## InBPAs (Pmm2)
LAK results
N(E) within ~0.2 eV of E_F: 0.013 states/eV per atom

## trigonal HgAl2CSi (P3m1, #156), under 3 GPa
rSCAN results
remark: doubtful
N(E) within ~0.2 eV of E_F: 0.303 states/eV per atom

## monoclinic PtNi3Si4 (Pm, #6), under 7.5 GPa
MS2 results
N(E) within ~0.2 eV of E_F: 0.249 states/eV per atom

## trigonal HfNb2CN2 (P3m1, #156), (0001)-plane biaxial strain: +3%
BLYP results
N(E) within ~0.2 eV of E_F: 0.459 states/eV per atom
strain energy E_s: 24.75 meV atom⁻¹
mean in-plane stress (negative in compression): 10.90 GPa

## orthorhombic PdPtSi2 (Pmc2_1, #26), same cell size and shape as PdNiSi2
DFT (PBEsol) results
N(E) within ~0.2 eV of E_F: 0.229 states/eV per atom

## tetragonal La2BiAlO6 (P4/mmm, #123)
DFT-LDA results
remark: doubtful
N(E) within ~0.2 eV of E_F: 0.323 states/eV per atom

## B2 ErZn, ε_[110] = +1%, uniaxial
DFT (PBEsol) results
N(E) within ~0.2 eV of E_F: 2.369 states/eV per atom
Fermi velocity averaged over the Fermi surface: 1.234 10⁵ m/s
spin polarization ratio near the Fermi energy: -74.91 %
largest local magnetic moment (spin contribution): 2.435 Bohr magnetons
strain energy E_s: 0.585 meV atom⁻¹
uniaxial stress (tension positive): 0.943 GPa

## Fe2PCl, sheet
DFT (PBE) results
N(E) within ~0.2 eV of E_F: 0.640 states/eV per atom
spin polarization ratio near the Fermi energy: 1.73 %
largest local magnetic moment (spin contribution): 2.338 Bohr magnetons

## tetragonal GePbCSn (P-4m2, #115), (001)-plane biaxial strain: -1.6%
DFT (PBE) results
remark: doubtful
N(E) within ~0.2 eV of E_F: 0.207 states/eV per atom
strain energy E_s: 2.890 meV atom⁻¹

## RhCo (P-6m2)
DFT (PBEsol) results
N(E) within ~0.2 eV of E_F: 1.200 states/eV per atom
Fermi velocity averaged over the Fermi surface: 3.388 10⁵ m/s
spin polarization ratio near the Fermi energy: -12.67 %
largest local magnetic moment (spin contribution): 1.890 Bohr magnetons

## hexagonal Cu4InGe (P-6m2, #187)
DFT (PBE) results
N(E) within ~0.2 eV of E_F: 0.310 states/eV per atom

## trigonal Ni2PI (P3m1, #156)
DFT (PBEsol) results
N(E) within ~0.2 eV of E_F: 0.976 states/eV per atom
Fermi velocity averaged over the Fermi surface: 2.596 10⁵ m/s

## tetragonal GeSn5 (I-4m2, #119), under 1 GPa
DFT-LDA results
remark: doubtful
N(E) within ~0.2 eV of E_F: 0.043 states/eV per atom

## ThCr2Si2-type LaCo2P2 (I4/mmm, #139)
DFT (PBEsol) results
N(E) within ~0.2 eV of E_F: 0.731 states/eV per atom
spin polarization ratio near the Fermi energy: 34.22 %
largest local magnetic moment (spin contribution): 0.454 Bohr magnetons
experimental value: ordered moment 0.44 μB (tetragonal ThCr2Si2-type, for Co, neutron powder diffraction)

## tetragonal Ba2NbSnO6 (P4/mmm, #123)
WC results
N(E) within ~0.2 eV of E_F: 0.416 states/eV per atom

## orthorhombic RhAgSi2 (Pmn2_1, #31), under 6 GPa
DFT (PBEsol) results
N(E) within ~0.2 eV of E_F: 0.318 states/eV per atom

## trigonal Zr2VCN2 (P3m1, #156)
DFT (PBEsol) results
N(E) within ~0.2 eV of E_F: 0.412 states/eV per atom

## ZrMnSi2 (Pmn21)
DFT (r2SCAN) results
N(E) within ~0.2 eV of E_F: 0.556 states/eV per atom
spin polarization ratio near the Fermi energy: -36.81 %
largest local magnetic moment (spin contribution): 2.546 Bohr magnetons

## TaW2MoN4 (P-3m1), -2.4% biaxial strain in the (0001) plane
DFT (r2SCAN) results
N(E) within ~0.2 eV of E_F: 0.389 states/eV per atom
mean in-plane stress (negative in compression): -19.70 GPa

## FeCoPtNi (Pmmm)
DFT-LDA results
N(E) within ~0.2 eV of E_F: 0.790 states/eV per atom
Fermi velocity averaged over the Fermi surface: 3.505 10⁵ m/s
spin polarization ratio near the Fermi energy: -33.64 %
largest local magnetic moment (spin contribution): 2.791 Bohr magnetons

## Pb2HfRuO6 (I4/m)
DFT (PBEsol) results
N(E) within ~0.2 eV of E_F: 0.302 states/eV per atom
spin polarization ratio near the Fermi energy: -84.89 %
largest local magnetic moment (spin contribution): 1.350 Bohr magnetons

## tetragonal PbVO2Se (P4/mmm, #123), same cell size and shape as PbZrO2Se
DFT (PBE) results
N(E) within ~0.2 eV of E_F: 0.422 states/eV per atom
spin polarization ratio near the Fermi energy: 94.12 %
largest local magnetic moment (spin contribution): 1.290 Bohr magnetons

## RuCo7 (Amm2), +1% uniaxial strain along [010]
DFT (PBE) results
N(E) within ~0.2 eV of E_F: 1.089 states/eV per atom
spin polarization ratio near the Fermi energy: -36.66 %
largest local magnetic moment (spin contribution): 1.670 Bohr magnetons
strain energy E_s: 1.056 meV atom⁻¹
uniaxial stress (tension positive): 3.226 GPa

## CaC2-type lanthanum dicarbide
DFT (PBE) results
N(E) within ~0.2 eV of E_F: 0.336 states/eV per atom
Fermi velocity averaged over the Fermi surface: 7.174 10⁵ m/s

## RuCu (P4/mmm)
revPBE results
N(E) within ~0.2 eV of E_F: 1.469 states/eV per atom
Fermi velocity averaged over the Fermi surface: 3.531 10⁵ m/s

## orthorhombic TaTiSi2 (Cmmm, #65), (001)-plane biaxial strain: -3%
RPBE results
N(E) within ~0.2 eV of E_F: 0.534 states/eV per atom
strain energy E_s: 16.82 meV atom⁻¹
mean in-plane stress (negative in compression): -5.876 GPa

## MgMoO3 (Cmcm)
revPBE results
N(E) within ~0.2 eV of E_F: 0.598 states/eV per atom

## TiGe (P4/nmm)
DFT (PBEsol) results
N(E) within ~0.2 eV of E_F: 0.626 states/eV per atom

## trigonal TiNbC (P3m1, #156), (0001)-plane biaxial strain: -1.5%
DFT (PBE) results
N(E) within ~0.2 eV of E_F: 0.967 states/eV per atom
Fermi velocity averaged over the Fermi surface: 2.568 10⁵ m/s
strain energy E_s: 8.433 meV atom⁻¹
mean in-plane stress (negative in compression): -6.839 GPa

## NiAs-type platinum monobismuthide
DFT (PBE) results
N(E) within ~0.2 eV of E_F: 0.480 states/eV per atom
Fermi velocity averaged over the Fermi surface: 8.919 10⁵ m/s

## monoclinic Ta2W3N5 (Cm, #8), (010)-plane biaxial strain: +3%
DFT-LDA results
N(E) within ~0.2 eV of E_F: 0.446 states/eV per atom

## TiReS4, nanosheet, in-plane ε_xx = ε_yy = +0.75%
PBEsol+SOC results
N(E) within ~0.2 eV of E_F: 0.303 states/eV per atom